First-principles data

r2SCAN+D3 gives CdSb (cadmium monoantimonide) [Pbca] a volume per atom of 28.8 Å³/atom. In the lab, CdSb (Pbca) shows a volume of 28.46 Å³/atom (diffraction).